Simulation summary

compound, space group, system, functional, remark, result, measured
Cd3SnSe2Te2, Fmm2, -, r2SCAN, -, lowest optical phonon at the zone centre (negative if imaginary) 25.89 cm⁻¹, -
monoclinic yttrium oxide YO2, C2/m, -, LDA, -, volume 12.1 Å³ per atom, YO2 (P21/c): volume 17.16 Å³/atom (diffraction)
tetragonal cadmium antimonide CdSb2, P43212, -, HSE06, -, lowest optical phonon at the zone centre (negative if imaginary) 23.42 cm⁻¹, -
rhombohedral Sn3S5Se, R3, -, r2SCAN+rVV10, -, formation energy -0.57 eV per atom, -
Zr5VAu2, P-4m2, -, WC, not the ground state; doubtful: it includes the strain energy of another functional's geometry, energy of mixing from V3Au and Zr3Au in the Pm-3n structure 45.12 meV/atom, -
AgBO2, I-42d, -, PBEsol, doubtful, hole mass (harmonic mean over directions) 2.329 m_e, -
HfPtGa, P-6m2, -, LDA, -, formation energy -0.92 eV per atom, -
monoclinic RbGaGeBr2Cl4, C2, -, PBEsol+D3(BJ), doubtful, hole mass (harmonic mean over directions) 3.688 m_e, -
monoclinic potassium calcium lead oxide K2CaPbO4, P2/m, -, PBEsol, without LO-TO splitting, highest zone-center phonon frequency 455 cm⁻¹, -
Rb2TlPO4, Imm2, -, HSE06, -, theoretical smallest direct gap 5.174 eV, -
orthorhombic magnesium zinc sulfide MgZnS2, Pna21, (001) plane strained biaxially by +0.5%, AM05, -, theoretical smallest direct gap 2.812 eV, -
tetragonal intermetallic Hf4RhAu, P4/mmm, -, HSEsol, -, density of states within about 0.4 eV of the Fermi level 0.437 states/eV per atom, -
orthorhombic InAl2NAs2, Imm2, (100) plane strained biaxially by -1.5%, PBEsol, without LO-TO splitting, highest zone-center phonon frequency 732 cm⁻¹, -
Hf2WAl3, R-3m, "+3% uniaxial strain along [0001], other dimensions held", r2SCAN, without LO-TO splitting, highest zone-center phonon frequency 487 cm⁻¹, -
tetragonal intermetallic BaPtCd3, I4mm, -, r2SCAN, without LO-TO splitting, highest zone-center phonon frequency 140 cm⁻¹, -
cubic barium fluoride, Fm-3m, -, r2SCAN, -, lowest optical phonon at the zone centre (negative if imaginary) 187.2 cm⁻¹; mean lattice thermal conductivity at 300 K 8.348 W/(m K); mean lattice thermal conductivity at 300 K with a single isotope of each element 8.372 W/(m K), thermal conductivity 11.72 W/(m K) (single crystal)
trigonal intermetallic CaSn2, P-3m1, -, PET-MAD-S 1.6 (machine-learned potential), -, elastic constant C44 28.01 GPa; Poisson's ratio (Hill average) 0.258; longitudinal speed of sound in a polycrystal 3.854 km/s; transverse speed of sound in a polycrystal 2.202 km/s; elastic Debye temperature 234.4 K, -
rhombohedral copper indium tin oxide CuInSn2O6, R3, -, MACE-MPA-0 (machine-learned potential), -, bulk modulus 112 GPa, -
rhombohedral intermetallic LaPtZn2, R3m, -, MACE-MPA-0 (machine-learned potential), -, lowest optical phonon at the zone centre (negative if imaginary) 56.05 cm⁻¹, -
monoclinic titanium niobium molybdenum nitride TiNbMoN3, Cm, -, PBEsol, -, formation energy -1.28 eV per atom, -
rhombohedral CdInPSe, R3m, -, SCAN0, -, theoretical smallest direct gap 2.134 eV, -
YInV2O8, I-4, -, r2SCAN, -, formation energy -2.75 eV per atom, -
rhombohedral LaYO3 (lanthanum yttrium oxide), R-3, -, PBEsol, without LO-TO splitting, highest zone-center phonon frequency 547 cm⁻¹, -
w-boron nitride, -, shear strain of +1.12% between the [1-100] and [11-20] directions, HISS, -, lowest optical phonon at the zone centre (negative if imaginary) 500.7 cm⁻¹, -